DFT results

compound  space group  case  method  result  measured
fluorite-type silicon(IV) oxide  -  -  r2SCANh  calculated direct band gap 3.486 eV  SiO2 (P42/mnm): optical gap = 8.75 eV (single crystal, 290 K, optical absorption threshold)
Ca3Ga2O6  I4/mmm  -  PBEsol  calculated direct band gap 2.501 eV  -
SOI2  P2_1/m, no. 11  -  HSE06+D3(BJ)  calculated direct band gap 1.822 eV  -
AuS2TaO7  Cmcm, no. 63  -  GW (G0W0 from PBE)  calculated direct band gap 3.159 eV; median optical transition energy E_med 9.351 eV  -
CuAlF4  P-43m, no. 215  -  B3LYP  calculated direct band gap 2.643 eV  -
thallium(I) hexafluoroantimonate (TlSbF6)  R-3, no. 148  -  WC  calculated direct band gap 4.984 eV  -
Ag2HgGeTe4  Pmn2_1, no. 31  -  HSE06  calculated direct band gap 0.320 eV  -
potassium monoxide (K2O)  R-3m, no. 166  -  HSE06  calculated direct band gap 1.993 eV  -
Ca2ZnNSb  P2_1/m, no. 11  biaxially strained by +0.5% in the (100) plane  PBEsol  calculated direct band gap 0.703 eV  -
NaTaO2  P6_3/mmc, no. 194  -  r2SCAN0  calculated direct band gap 3.514 eV  -
Zn2MoO4  C2/c, no. 15  uniaxial ε_[010] = +2.4%, ε⊥ = 0  PBEsol  calculated direct band gap 0.674 eV  -
Rb2NiH4  I4/mmm  -  PBEsol  calculated direct band gap 1.385 eV  -
BaCaPBr  R-3m  -  HSE06  calculated direct band gap 2.893 eV  -
C9H9ClO3  P2_1, no. 4  at 0.5 gigapascals  RS-DDH  calculated direct band gap 5.931 eV  -
Ag3AuTe2  I4_132, no. 214  -  M08-SO  calculated direct band gap 2.639 eV  band gap = 0.58 eV (cubic petzite, powder, 300 K, UV-Vis-NIR diffuse reflectance)
Ca2NbN3  C2/c, no. 15  -  HSE06  calculated direct band gap 3.515 eV  -
HfZrSi4C6  Cm  -  r²SCAN  calculated direct band gap 0.665 eV  -
Na2ThF6  Immm, no. 71  -  r2SCAN+SOC  calculated direct band gap 7.039 eV  -
ordered MgGeTe0.75S0.25Se  P1, no. 1  -  HSE06  calculated direct band gap 1.745 eV  -
Sc2VAsO8  Amm2, no. 38  biaxially strained by +2.25% in the (001) plane, cell otherwise fixed  GW (G0W0 from PBEsol)  calculated direct band gap 5.619 eV; median optical transition energy E_med 9.947 eV  -
BaMgC2N4  R-3m, no. 166  -  r²SCAN  calculated direct band gap 2.783 eV  -
SnPtS4  P3m1, no. 156  -  B3LYP  calculated direct band gap 2.620 eV  -
C19H14F6N2  P-1, no. 2  at 1.5 gigapascals  LDA  calculated direct band gap 1.494 eV  -
Ga3PAsSb  P3m1  -  HSE06  calculated direct band gap 0.321 eV  -